{"formula": "NiFeSb", "sg": "P6̄2m, no. 189", "xc": "SevenNet-0 (machine-learned potential)", "remark": "not the ground state", "cell volume per atom [A^3/atom]": 15.1}
{"formula": "ZnAgCu₂", "sg": "P4/mmm, no. 123", "xc": "HSE06", "remark": "doubtful: it relaxed to a cell whose proportions differ from the given one's by over 8%", "calculated VBM–CBM gap [eV]": 0.00}
{"formula": "In3AsN2", "sg": "Cmc21", "xc": "PBEsol", "ω_max(Γ) of the simulation cell [cm^-1]": 523.4, "ΔH_mix relative to InN (P63mc) and InAs (P63mc) [meV/atom]": 70.72}
{"formula": "BaFr₂Cl₄", "sg": "I4/mmm, no. 139", "xc": "r²SCAN", "formation enthalpy [eV per atom]": -2.45}
{"formula": "GaSn3C3N", "sg": "Pm", "xc": "TASK", "calculated VBM–CBM gap [eV]": 1.24}
{"formula": "SnSrC", "sg": "P4/nmm, no. 129", "xc": "HSE06", "second-order elastic constant C33 [GPa]": 125.8, "second-order elastic constant C44 [GPa]": 34.78, "Poisson's ratio (Voigt–Reuss–Hill average)": 0.197, "polycrystalline longitudinal elastic wave velocity vl [km s⁻¹]": 4.285, "speed of sound (shear waves, polycrystal) [km s⁻¹]": 2.633, "Debye temperature ΘD from the average sound velocity [K]": 303.1}
{"formula": "CaSnO3", "sg": "R-3", "xc": "r2SCAN+rVV10", "cell volume per atom [A^3/atom]": 13.2, "measured": "volume 13.29 Å³/atom (diffraction)"}
{"formula": "Ag₃Au₂", "sg": "R3̄m, no. 166", "xc": "optB88-vdW", "cell volume per atom [A^3/atom]": 17.9}